First-principles data

Crystal	Symmetry	Case	Method	Remark	Result	experiment
Cd3Hg3Se2Te4	C222, #21	-	r2SCAN+D3(BJ)-ATM	-	formation energy -0.39 eV per atom	-
In2GaAl2N5	R3m	-	r2SCAN+D3(BJ)-ATM	-	hole mass (harmonic mean over directions) 0.456 m_e	-
CGe3Sn4	Amm2, #38	-	DFT (r2SCAN)	-	formation energy 0.53 eV per atom	-
CaInLiY	F-43m, #216	-	DFT (r2SCAN)	-	volume 27.1 Å³ per atom	-
AlBN2	Pm, #6	+3.6% (100) biaxial strain, out-of-plane dimension fixed	hybrid DFT (HSE06)	-	calculated band gap 2.75 eV	-
AgAlTe2	Pmn2_1, #31	+1.6% isotropic strain within the (100) plane	DFT-LDA	-	volume 29.8 Å³ per atom	unstrained AgAlTe2 (I-42d): volume = 29.31 Å³/atom (diffraction)
ordered GeS0.2Se0.8	C2/m, #12	-	DFT (r2SCAN)	-	density 5.449 g/cm³; mean distance to the nearest neighbour 2.760 Å; lattice constant a 13.07 Å; lattice constant b 3.945 Å; lattice constant c 9.656 Å; β of the conventional cell 119.5 °	-
Al5Bi2In3P6	R3m, #160	-	PET-MAD-S 1.6 (machine-learned potential)	-	elastic constant C44 25.36 GPa; Poisson's ratio (Hill average) 0.304; longitudinal speed of sound in a polycrystal 4.751 km/s; transverse speed of sound in a polycrystal 2.523 km/s; elastic Debye temperature 287.3 K	-
ordered Ba2Sb0.5As0.5	P4/mmm, #123	-	DFT (r2SCAN)	-	formation energy -1.09 eV per atom	-
PdPtZnZr	Imm2, #44	-	HSEsol	-	volume 16.0 Å³ per atom	-
BiLi2LuTe4	P2/m, #10	-	HISS+SOC	-	calculated band gap 1.34 eV	-
S3SeTiZr	Cm, #8	-	r2SCAN+rVV10	-	calculated smallest direct gap 0.516 eV	-
Se3W	Pm-3m, #221	+2.4% (001) biaxial strain, out-of-plane dimension fixed	DFT (r2SCAN)	without LO-TO splitting	highest zone-center phonon frequency 209 cm⁻¹	-
NTi	-	-2.4% isotropic strain within the (111) plane	MACE-MPA-0 (machine-learned potential)	-	energy relative to the unstrained cell 16.36 meV/atom; mean in-plane stress, positive in tension -11.90 GPa	-
CdHfO3	R3c, #161	-	QSGW	-	calculated band gap 4.90 eV	-
Bi3SbSe2Te4	Pm	-	PET-OMAD-S+D3(BJ) (machine-learned potential)	-	formation energy -0.27 eV per atom	-